First-principles data

formula & space group & system & functional & remark & result & lab value \\
\hline
altaite (lead(II) telluride) & - & - & DFT-HSE06 & - & calculated band gap 1.22 eV & band gap 0.19 eV (rock salt, 4 K, earlier experiment) \\
germanium diselenide & R-3m & in the unit cell of PtSe2 & rVV10 & - & mean distance to the nearest neighbour 2.656 Å; mean distance from the Ge site to its 6 nearest neighbours 2.656 Å & - \\
Nb3Rh2Pt & P4/mmm & - & DFT-PBEsol & - & calculated band gap 0.00 eV & - \\
CsYHgF6 & P312 & under uniaxial strain of +2% in the [0001] direction, other dimensions fixed & DFT-PBEsol & without LO-TO splitting & top optical phonon 438 cm-1 & - \\
copper indium telluride & I-42d & +1.8% [110]/[001] shear strain & DFT-PBEsol & - & lowest optical phonon at the zone centre (negative if imaginary) 48.07 cm⁻¹ & - \\
NaCaCdAs & F-43m & - & PET-OMAD-S (machine-learned potential) & - & volume 23.6 Å³/atom & - \\
Ag2HgGeS2Te2 & Fmm2 & - & DFT-HSE06 & doubtful & calculated smallest direct gap 0.612 eV & - \\
CsScCdF6 & P312 & - & DFT-HSE06 & doubtful & hole mass (harmonic mean over directions) 6.528 m_e & - \\
Ti2PtNiAl2 & P-6m2 & - & DFT-PBEsol & - & resistivity times mean free path, ρλ (in the basal plane) 20.47 10⁻¹⁶ Ω m²; resistivity times mean free path, ρλ (along c) 4.659 10⁻¹⁶ Ω m²; Poisson's ratio (Hill average) 0.355; longitudinal speed of sound in a polycrystal 5.406 km/s; transverse speed of sound in a polycrystal 2.563 km/s; elastic Debye temperature 353.4 K & - \\
HfTeCl2 & R3m & - & rev-vdW-DF2 & without LO-TO splitting & top optical phonon 330 cm-1 & - \\
GaBP2 & P3m1 & +1.5% isotropic strain within the (0001) plane & DFT-HSE06 & without LO-TO splitting & top optical phonon 755 cm-1 & - \\
MgHg4S5 & R3m & - & DFT-PBEsol & - & lowest optical phonon at the zone centre (negative if imaginary) 19.47 cm⁻¹ & - \\